| Crystal | Space group | System | Theory | Remark | Theoretical energy band gap [eV] | expt. |
|---|---|---|---|---|---|---|
| alpha-PbO2-type titania | - | (100) surface plane, t_film = 4.5 Å | HSEsol | - | 4.65 | TiO2 (Pbcn): optical gap = 3.18 eV (nanostructure, roughly, taken as an indirect gap, at an unstated temperature, by EELS and diffuse reflectance, on a nanocrystalline powder) |
| Ti2N2S | Cmc21 | - | AM05 | - | 1.31 | - |
| GeSi2N4 | P21/m, no. 11 | (010) surface plane, t_film = 6.0 Å | HSE06@PBE | - | 2.79 | - |
| TiPtTe4 | C2/m | - | r2SCAN+rVV10 | - | 0.00 | - |
| MoWS4 | Pmmn, no. 59 | isolated sheet, 2-layer slab | HSE06@PBE | - | 1.80 | MoWS4 (alloy, P63/mmc): band gap = 2.2 eV (1 layer, 300 K, scanning tunnelling spectroscopy) |
| YbMg2Sb2 | P-3m1 | (0001) surface, 14.8 Å film | r2SCAN+D3(BJ) | 4f levels left out | 1.45 | - |
| SnSi2Ge3 | Imm2, no. 44 | - | PBEsol | - | 0.19 | - |
| monoclinic ZrO2 | P21/c | (010) surface, 7.9 Å film | revPBE | - | 2.11 | bulk ZrO2 (monoclinic, P21/c): band gap = 5.83 eV (direct) |
| Al2Mg | - | film, in (0001) orientation,, thickness ≈ 7 Å, indexed as {111} in the underlying cubic cell, In substituted for the outermost Al | PBEsol | - | 0.00 | - |
| germanium monotelluride | - | film, in (10-10) orientation,, ~7 Å thick, outermost Te replaced by S | r2SCAN+SOC | - | 0.30 | - |
| Ga2PAs | P3m1 | (11-20) surface, 7.8 Å film | PBE0@PBE | - | 2.86 | bulk GaP0.5As0.5 (alloy, F-43m): band gap = 2.05 eV |
| KH2OCl3 | Pc, no. 7 | - | HSE06@PBE | - | 4.28 | - |